Calculated properties

Within DFT-HSE06, Mg$_5$Rh$_4$Pt (space group P4/mmm, tetragonal) (remark: doubtful: it includes the strain energy of another functional's geometry) is found to have an enthalpy of formation of -0.70 eV/atom.
In substituting for Cd (site 1 of 3) in Cd3Hg5Se8 (space group Pm) (1 in 6) was studied in DFT (LDA) (remark: doubtful: it includes the strain energy of another functional's geometry), where its substitution energy equals 0.31 eV.
Within DFT (LDA), the (1 0 0) surface of AuAsTe (space group C2/m, monoclinic) (t$_{film}$ = 11.8 Å) is found to have a calculated band gap of 0.00 eV.
TbZrSb (space group I4/mmm) was studied in DFT-PBEsol, where its lattice parameter along the a axis equals 4.227 angstrom, its c-axis lattice parameter equals 16.51 angstrom, its mass density equals 8.376 g/cm^3, its average nearest-neighbor distance equals 3.034 angstrom and its minimum nearest-neighbour distance equals 2.989 angstrom. Experimentally, TbZrSb (I4/mmm) has a = 4.251 Å (powder X-ray diffraction).
A neutral H vacancy in Ni2H (space group P-3m1) (27-atom cell) was studied in AM05, where its electronic density of states near the Fermi level (within about 0.4 eV) equals 1.454 states/eV per atom, its spin polarisation in the vicinity of the Fermi level equals -24.46 %, its net spin magnetic moment per cell equals 3.8 Bohr magnetons and its max. atomic spin moment m$_s$ equals 0.277 Bohr magnetons.
NiPd$_2$Fe (space group P4/mmm, tetragonal) was studied in EAM (force field), where its volume equals 13.3 Å3/atom.
Within DFT-HSE06, the (0 1 0) surface of ordered CdS$_{0.5}$Te$_{0.5}$ (space group Pmc2$_1$, orthorhombic) (t$_{film}$ = 7.5 Å) is found to have a surface energy of 0.23 J/m2.
Within DFT-PBEsol, a slab model of the (100) surface of SrMgAg (thickness ≈ 8 Å, indices referred to the ordered cell, Cu substituted for the outermost Ag) is found to have a work function of 3.28 eV.
Within DFT-HSE06, Ge at the Al position (GeAl) in Cu$_2$GaAlTe$_4$ (space group I$\bar{4}$, tetragonal) (1 in every 4 substituted) is found to have a calculated maximum bandgap in the neighbourhood of the Fermi energy of 0.361 eV and a calculated HOMO-LUMO energy gap ΔE$_{HL}$ of 0.000 eV. In experiments on Cu2GaAlTe4 (alloy, I-42d), the band gap is 1.65 eV (film, optical absorption).
Neutral C in an interstitial position (C$_{\mathrm{i}}$) in Nb$_6$PdGa (space group Pm$\bar{3}$, cubic) (supercell size: 32 atoms) was studied in HSEsol, where its electronic density of states near the Fermi level (within about 0.4 eV) equals 0.840 states/eV per atom.
Within DFT-PBEsol, a neutral Ba vacancy in BaInP (space group P4/nmm) (24-atom cell) is found to have an electronic density of states near the Fermi level (within about 0.4 eV) of 0.501 states/eV per atom.
Within DFT-r2SCAN, a neutral Mg interstitial in MgTlO6I (space group P312) (27-atom cell) is found to have a largest displacement magnitude among host-lattice atoms of 0.344 angstrom.
Within DFT-r2SCAN, Cd at the Zn position (CdZn) (5-fold site) in SrRh$_2$Zn$_2$ (space group Fmmm, orthorhombic) (1 in every 12 substituted) is found to have a lattice parameter along the a axis of 6.014 angstrom, a b of 6.032 angstrom, a c-axis lattice parameter of 21.18 angstrom, a ⟨d⟩ from the doped site to its 5 NNs of 2.705 angstrom and a change in cell volume per atom of 1.772 %.
The (1 0 0) surface of In$_2$Ga$_3$AsSb$_4$ (space group Imm2, orthorhombic) (t$_{film}$ = 6.6 Å) was studied in WC, where its electron affinity equals 4.45 eV.
Hf$_2$TiS$_4$Se$_2$ (space group P$\bar{3}$m1, trigonal) was studied in HSE06+D3(BJ), where its enthalpy of formation equals -1.62 eV/atom.
Within DFT-PBEsol, the (1 0 0) surface of FeCoPt$_4$Ni$_2$ (space group I4/mmm, tetragonal) (t$_{film}$ = 9.5 Å) is found to have an average nearest-neighbor distance of 2.576 angstrom, a slab thickness d between the centres of the outermost atoms of 7.519 angstrom and a minimum nearest-neighbour distance of 2.544 angstrom.
Within DFT-r2SCAN, SrZnF$_5$ (space group C2/c, monoclinic) is found to have a lattice parameter along the a axis of 9.312 angstrom, a b of 6.580 angstrom and a c-axis lattice parameter of 7.996 angstrom.
Within HISS, the (110) surface of MgScRhPd (space group F-43m) (4.5 Å film) is found to have a calculated band gap of 0.00 eV.
Within DFT-HSE06, the (11$\bar{2}$0) surface of MgZn$_3$S$_3$Se (space group P3m1, trigonal) (t$_{film}$ = 9.7 Å) is found to have an IP of 6.54 eV.
Within r²SCAN+D3(BJ), ordered MoSe$_{1.6}$Te$_{0.4}$ (space group Cm, monoclinic) is found to have a harmonic average of the effective mass of holes over crystal directions of 1.026 m_e.
A neutral O vacancy defect (VO) (site 3 of 3) in Sc$_6$O$_5$ (space group C2/m, monoclinic) (oxygen-rich, 33 atoms/cell) was studied in DFT-r2SCAN, where its defect formation enthalpy ΔH$_f$ equals 6.21 eV.
Within DFT-r2SCAN, the (0 0 1) surface of Pt$_2$Ni (space group I4/mmm, tetragonal) (t$_{film}$ = 22.0 Å) is found to have an electronic density of states near the Fermi level (within about 0.2 eV) of 0.843 states/eV per atom, a spin polarisation in the vicinity of the Fermi level of -55.35 %, a max. atomic spin moment m$_s$ of 1.117 Bohr magnetons and an orbital contribution to the magnetic moment of the most magnetic element of 0.023 Bohr magnetons.
Within DFT-r2SCAN, a neutral H vacancy defect (VH) in RbHS (rubidium bisulfide) (space group P2$_1$/m, monoclinic) (supercell size: 36 atoms) (remark: doubtful: differences from other cells or methods may come from unequal k-meshes, smearings or other settings) is found to have a max. atomic spin moment m$_s$ of 0.506 Bohr magnetons.
Within rVV10, TiGe$_2$ (titanium digermanide) (space group P6$_2$22, hexagonal) is found to have an electronic density of states near the Fermi level (within about 0.2 eV) of 0.473 states/eV per atom.